First-principles data

## alpha-cristobalite SiO2
r2SCAN results
frequency of the lowest Γ-point optical mode (negative values denote imaginary frequencies): 51.83 cm^-1
direction-averaged optical dielectric constant: 2.202
experimental value: electronic permittivity 2.2 (along c)

## Cd4Fe2Se3Te3 (Pm, monoclinic)
SevenNet-l3i5 (machine-learned potential) results
frequency of the lowest Γ-point optical mode (negative values denote imaginary frequencies): 24.77 cm^-1

## Fe2Pd (P-6m2, hexagonal)
EAM (force field) results
frequency of the lowest Γ-point optical mode (negative values denote imaginary frequencies): 45.36 cm^-1

## dhcp Pd, ε_biax = +3% in the (0001) plane, all other strains zero
GFN1-xTB (tight binding) results
frequency of the lowest Γ-point optical mode (negative values denote imaginary frequencies): 30.27 cm^-1

## WO3 (Cmcm, orthorhombic), uniaxially strained by -3% along [100], zero transverse strain
PBE results
remark: doubtful
frequency of the lowest Γ-point optical mode (negative values denote imaginary frequencies): -64.49 cm^-1

## Ga5AlN6 (Cm, monoclinic)
PET-OMAD-S (machine-learned potential) results
frequency of the lowest Γ-point optical mode (negative values denote imaginary frequencies): 117.5 cm^-1

## InAs, +2% [111] uniaxial strain
PBEsol results
frequency of the lowest Γ-point optical mode (negative values denote imaginary frequencies): 204.6 cm^-1

## Ti2PdNiSi2 (P21/m)
PET-OMat-S (machine-learned potential) results
frequency of the lowest Γ-point optical mode (negative values denote imaginary frequencies): 126.0 cm^-1

## La2YLuO6 (Pm)
MACE-MPA-0 (machine-learned potential) results
frequency of the lowest Γ-point optical mode (negative values denote imaginary frequencies): 56.05 cm^-1

## CsAu (Pm-3m, cubic), -1.5% [111] uniaxial strain
LDA results
frequency of the lowest Γ-point optical mode (negative values denote imaginary frequencies): 67.58 cm^-1

## CoAgZn2 (P4/mmm, tetragonal), under biaxial strain of -1% in the (001) plane
PW91 results
frequency of the lowest Γ-point optical mode (negative values denote imaginary frequencies): 85.19 cm^-1

## sulvanite Cu3VS4
PBE results
frequency of the lowest Γ-point optical mode (negative values denote imaginary frequencies): 91.40 cm^-1
direction-averaged optical dielectric constant: 7.143
orientationally averaged refractive index in the long-wavelength limit: 2.673
birefringence (ne − no): 0.000

## In5PAs3Sb (R3m)
r2SCAN results
frequency of the lowest Γ-point optical mode (negative values denote imaginary frequencies): 29.04 cm^-1

## orthorhombic NiSi (Pnma, orthorhombic)
PET-OMAD-S (machine-learned potential) results
frequency of the lowest Γ-point optical mode (negative values denote imaginary frequencies): 154.3 cm^-1

## WMoS2Se2 (P3m1, trigonal)
r2SCAN+rVV10 results
frequency of the lowest Γ-point optical mode (negative values denote imaginary frequencies): 16.11 cm^-1

## ordered Hf0.25Zr0.75O2 (C222, orthorhombic), under biaxial strain of +3% in the (100) plane
LDA results
frequency of the lowest Γ-point optical mode (negative values denote imaginary frequencies): 92.05 cm^-1
direction-averaged optical dielectric constant: 4.402
orientationally averaged refractive index in the long-wavelength limit: 2.098

## ordered Ga0.25Al0.75N (Pm, monoclinic), under biaxial strain of -2% in the (010) plane
r2SCAN results
frequency of the lowest Γ-point optical mode (negative values denote imaginary frequencies): 184.7 cm^-1
direction-averaged optical dielectric constant: 4.426
orientationally averaged refractive index in the long-wavelength limit: 2.104

## half-Heusler ScNiSb (F-43m, cubic)
MACE-MPA-0 (machine-learned potential) results
frequency of the lowest Γ-point optical mode (negative values denote imaginary frequencies): 197.7 cm^-1

## CdZnSe2 (P3m1), at 4 GPa
Stillinger-Weber (force field) results
frequency of the lowest Γ-point optical mode (negative values denote imaginary frequencies): 80.84 cm^-1

## V2SnPbH2 (Pmm2, orthorhombic)
PET-OMat-S (machine-learned potential) results
frequency of the lowest Γ-point optical mode (negative values denote imaginary frequencies): 83.05 cm^-1

## rutile (TiO2)
WC results
frequency of the lowest Γ-point optical mode (negative values denote imaginary frequencies): 86.10 cm^-1

## Ca4SnAs (I4mm, tetragonal)
PBE+D3 results
frequency of the lowest Γ-point optical mode (negative values denote imaginary frequencies): 76.67 cm^-1

## Rb4CdAsP (R3m)
PBEsol results
frequency of the lowest Γ-point optical mode (negative values denote imaginary frequencies): 34.56 cm^-1

## Na2Au (I4/mcm)
PBE results
frequency of the lowest Γ-point optical mode (negative values denote imaginary frequencies): 64.58 cm^-1

## ScAlO3 (Cm, monoclinic)
PBEsol results
frequency of the lowest Γ-point optical mode (negative values denote imaginary frequencies): 143.2 cm^-1

## NbTaC2 (P4/mmm), on the lattice of VTaC2
r2SCAN results
frequency of the lowest Γ-point optical mode (negative values denote imaginary frequencies): 200.7 cm^-1

## NiMn2Se4 (Fd-3m, cubic)
SevenNet-l3i5 (machine-learned potential) results
frequency of the lowest Γ-point optical mode (negative values denote imaginary frequencies): 88.73 cm^-1

## ZnAl (R-3m, rhombohedral)
PET-OMAD-S (machine-learned potential) results
frequency of the lowest Γ-point optical mode (negative values denote imaginary frequencies): 132.1 cm^-1

## NiHf2 (Fm-3m, cubic)
PBEsol results
frequency of the lowest Γ-point optical mode (negative values denote imaginary frequencies): 151.1 cm^-1

## beta-quartz GeO2 (P6_222, hexagonal)
PBE results
frequency of the lowest Γ-point optical mode (negative values denote imaginary frequencies): -115.0 cm^-1

## WMoS2Te2 (P-6m2), -0.8% biaxial strain in the (0001) plane
r2SCAN+rVV10 results
frequency of the lowest Γ-point optical mode (negative values denote imaginary frequencies): 28.21 cm^-1

## NiAs-type BaO, under biaxial strain of -1% in the (0001) plane
PBE results
frequency of the lowest Γ-point optical mode (negative values denote imaginary frequencies): 77.12 cm^-1
direction-averaged optical dielectric constant: 4.517
orientationally averaged refractive index in the long-wavelength limit: 2.125
birefringence (ne − no): 0.067
experimental value: unstrained BaO (Fm-3m): electronic permittivity 3.83, refractive index 1.98 (at 589.3 nm, 293 K)